## Cs2LiAg3Cl4I2 (P1)
DFT-r2SCAN results
average distance from Ag to its 2 nearest neighbors: 2.603 Å

## Ca2Si3GeO10 (P-1)
rigid-ion Morse (force field) results
v_t (polycrystal): 4.158 km s⁻¹
Debye temperature (elastic): 626.9 K

## SrYZn2Ga2 (P-3m1)
DFT (LDA) results
density of states within about 0.2 eV of the Fermi energy: 0.385 states/eV per atom

## SrCuZn2Ga (Imm2)
DFT-PBEsol results
remark: without LO-TO splitting
top zone-centre optical mode: 194 1/cm

## RuAl4 (P-6m2)
MACE-MPA-0 (machine-learned potential) results
cell volume per atom: 15.5 A^3/atom

## Rb2AcLaSe4 (P2/m)
DFT-PBEsol results
remark: without LO-TO splitting
top zone-centre optical mode: 153 1/cm

## Hf3WN4 (Cmmm)
MACE-MPA-0 (machine-learned potential) results
remark: without LO-TO splitting
top zone-centre optical mode: 485 1/cm

## PdCuPO (P4/nmm)
WC results
density of states within about 0.2 eV of the Fermi energy: 0.598 states/eV per atom

## SrPtSn2Si (I4mm)
DFT-r2SCAN results
cell volume per atom: 23.4 A^3/atom

## Cs2RbKCl2F2 (P2/m)
DFT-PBEsol results
remark: doubtful: the cell and its end members may not have kept one structure
mixing energy relative to Cs2RbKF4 and Cs2RbKCl4 in the P2/m structure: 97.18 meV/atom

## ScSbSe (P4/nmm), uniaxial strain ε = +3% along [001]
MACE-MPA-0 (machine-learned potential) results
cell volume per atom: 24.7 A^3/atom

## Mg2Pb3S3Se2 (R-3m)
PET-MAD-S 1.6 (machine-learned potential) results
G_VRH: 30.31 GPa
VRH Young's modulus: 77.53 GPa
second-order elastic constant C11: 89.98 GPa
second-order elastic constant C12: 37.93 GPa
second-order elastic constant C13: 42.71 GPa
second-order elastic constant C33: 101.3 GPa

## BeCu2BrCl3 (Cm), (010) biaxial strain, ε_∥ = -2.4%, ε_⊥ = 0
DFT-PBEsol results
theoretical minimum vertical band gap: 2.204 eV

## Zr8Co2FeNi (P422)
PET-OMat-S (machine-learned potential) results
cell volume per atom: 18.6 A^3/atom

## TiNb (Fd-3m)
DFT-PBEsol results
lowest zone-center optical phonon frequency (negative if imaginary): 105.3 1/cm

## InSb (R-3m)
HISS results
cell volume per atom: 27.6 A^3/atom
measured: InSb (F-43m): volume 33.85 Å³/atom (diffraction)

## V2W2O11 (R-3m), lattice fixed to that of Ta2W2O11
DD-r2SCANH results
theoretical minimum vertical band gap: 1.938 eV

## NaIn2I3 (Immm)
DFT-r2SCAN results
static ε_r: 20.5

## Sr4ZnS5 (I4/mmm)
SevenNet-l3i5+D3(BJ) (machine-learned potential) results
G_VRH: 29.28 GPa
VRH Young's modulus: 74.42 GPa
second-order elastic constant C11: 90.30 GPa
second-order elastic constant C12: 44.13 GPa
second-order elastic constant C13: 25.80 GPa
second-order elastic constant C33: 115.2 GPa

## weberite-type Y3TaO7 (C222_1)
EV93 results
theoretical band-gap energy: 3.84 eV

## Mg5S3Se2 (Cm), biaxial ε_∥ = -2.4%, (001) plane
PET-OMAD-S (machine-learned potential) results
ΔE vs. the undeformed cell: 5.095 meV/atom
mean biaxial stress (tension positive): -1.436 GPa

## RbAgSi2 (P4/mmm)
DFT-PBEsol results
formation enthalpy: 0.58 eV/atom

## LaSc2F3At6 (Cm), lattice fixed to that of LaY2F3At6
optB88-vdW results
theoretical minimum vertical band gap: 1.522 eV

## MgO (P4_2/mnm)
DFT-r2SCAN results
cell volume per atom: 12.3 A^3/atom
measured: MgO (Fm-3m): volume 9.44 Å³/atom (diffraction)

## In2AlGaB2P6 (P1)
r2SCAN+rVV10 results
reciprocal of the direction-averaged inverse hole effective mass: 0.267 m₀
mixing energy relative to InGaBP3 and InAlBP3 in the Cm structure: 0.148 meV/atom

## Rb2ThAu2Se4 (C2/m)
DFT-HSE06 results
theoretical minimum vertical band gap: 1.667 eV

## Sc3Ir2In3 (P-62m)
DFT (LDA) results
theoretical band-gap energy: 0.00 eV

## CaAgSi3 (I4mm)
DFT-r2SCAN results
formation enthalpy: -0.14 eV/atom

## TeO3 (R-3c), -0.8% uniaxial strain along [0001]
DFT-r2SCAN results
remark: doubtful: two programs disagree under PBEsol
theoretical band-gap energy: 1.99 eV
measured: unstrained TeO3 (VF3-type rhombohedral (phase I, beta-TeO3), R-3c): band gap 3.25 eV (powder)

## Hf3Se3S2Te (P1)
HSE06+D3 results
cell volume per atom: 25.8 A^3/atom

## chalcopyrite BeSiN2
GAM results
cell volume per atom: 8.6 A^3/atom
measured: BeSiN2 (Pna21): volume 8.36 Å³/atom (diffraction)

## V6WO12 (R-3)
DFT-r2SCAN results
remark: doubtful: two programs disagree under PBEsol
maximum site-projected spin moment: 1.604 μB